Simulation summary

With r²SCAN+rVV10, we obtain for Ge2WO7 (P-1) an average volume per atom of 10.0 A^3/atom. Calculations on LaOs3O9 (P-3c1) with DFT-HSE06 yield an average volume per atom of 12.8 A^3/atom. Calculations on Pr3CoO6 (Cmc2_1) with r²SCAN+U yield an average volume per atom of 15.4 A^3/atom. With DFT-r2SCAN, we obtain for Mn2PdAu (I4/mmm) an average volume per atom of 15.6 A^3/atom. With DFT-r2SCAN, we obtain for YCuMgO3 (R3m) an average volume per atom of 14.0 A^3/atom. With DFT-r2SCAN, we obtain for Sr7Ru8O24 (P4/mmm) an average volume per atom of 12.3 A^3/atom. With r²SCAN+U, we obtain for Ti2GeO5 (P-3) an average volume per atom of 12.9 A^3/atom. Calculations on Zr2CrAg (P4mm) with DFT-r2SCAN yield an average volume per atom of 19.0 A^3/atom. Calculations on Mn5S8 (F-43m) with HSE06+D3 yield an average volume per atom of 18.7 A^3/atom. With DFT-r2SCAN, we obtain for Nb28V2Si5 (C2/m) (ISPIN = 1) an average volume per atom of 17.1 A^3/atom. Calculations on Pd2HfO6 (Pmn21) with DFT-r2SCAN yield an average volume per atom of 11.6 A^3/atom. With r²SCAN+U, we obtain for AgMo2O2(PO4)(P2O7) (P2_1/c) an average volume per atom of 13.2 A^3/atom. Experimentally, it has a volume of 13.10 Å³/atom (diffraction). With r²SCAN+rVV10, we obtain for SrC3 (P-1) an average volume per atom of 14.4 A^3/atom. Calculations on PrZn3MnN4 (P2_1/m) with DFT-r2SCAN yield an average volume per atom of 12.8 A^3/atom. Calculations on CsPaSe3 (P6_3/mmc) with HSEsol yield an average volume per atom of 33.9 A^3/atom. With r²SCAN+rVV10, we obtain for PtMoO5 (Cmcm) an average volume per atom of 12.0 A^3/atom.